DFT results

Compound & Space group & Theory & Bulk modulus K [GPa] & expt. \\
\hline
ScGe2NbO8 & I-4m2 & MACE-MPA-0+D3(BJ) (machine-learned potential) & 201 & - \\
Ba$_4$HfZrSn$_2$O$_{12}$ & I4/mmm & SevenNet-0 (machine-learned potential) & 147 & - \\
CoNi$_2$Fe & P4/mmm & DFT (PBE) & 197 & - \\
Cu$_2$CdSnTe$_2$S$_2$ & Fmm2 & DFT (PBEsol) & 60 & - \\
AlNi & P4/mmm & MACE-MPA-0 (machine-learned potential) & 171 & AlNi (Pm-3m): bulk modulus = 166 GPa \\
ZnIn2 & I4/mcm & DFT (PBE) & 41 & - \\
Ni$_2$AuInBi & P3m1 & DFT (PBEsol) & 115 & - \\
LiBe2PbGe & P4/nmm & PET-MAD-S 1.6 (machine-learned potential) & 57 & - \\
zinc-blende CdS & F-43m & CHGNet 0.3.0+D3(BJ) (machine-learned potential) & 60 & CdS (P63mc): bulk modulus = 62 GPa \\
MgZn$_3$Si$_4$N$_8$ & P1 & PET-OMat-S (machine-learned potential) & 181 & - \\
WMoN$_2$ & P3m1 & SevenNet-0 (machine-learned potential) & 283 & - \\
FeSbO$_4$ & I4$_1$md & CHGNet 0.3.0 (machine-learned potential) & 132 & - \\
Mg$_2$CdZnO$_4$ & P3m1 & SevenNet-l3i5 (machine-learned potential) & 109 & - \\
HfSnS$_4$ & Imma & DFT (PBE) & 38 & - \\
HfZr$_2$N$_4$ & Imma & PET-MAD-S 1.6 (machine-learned potential) & 221 & - \\
AgPb & Pm$\bar{3}$m & PET-OMat-S (machine-learned potential) & 47 & - \\
LuYO$_3$ & P2/m & SevenNet-l3i5 (machine-learned potential) & 145 & - \\
FeCo2NiB2 & Fmm2 & PET-OMat-S (machine-learned potential) & 245 & - \\
Zn2CdGa2GeO8 & Cm & SevenNet-0 (machine-learned potential) & 148 & - \\
Co$_2$PtNi & Pmmm & SevenNet-0 (machine-learned potential) & 247 & - \\
cubic InAs & F$\bar{4}$3m & PET-OMat-S (machine-learned potential) & 49 & bulk modulus = 58 GPa \\
Al$_6$SbP$_2$As$_3$ & P31m & DFT (PBEsol) & 73 & - \\
ScInGa$_2$O$_6$ & R3 & SevenNet-0 (machine-learned potential) & 161 & - \\
Cu4BrCl3 & P-43m & PBE+SOC & 47 & - \\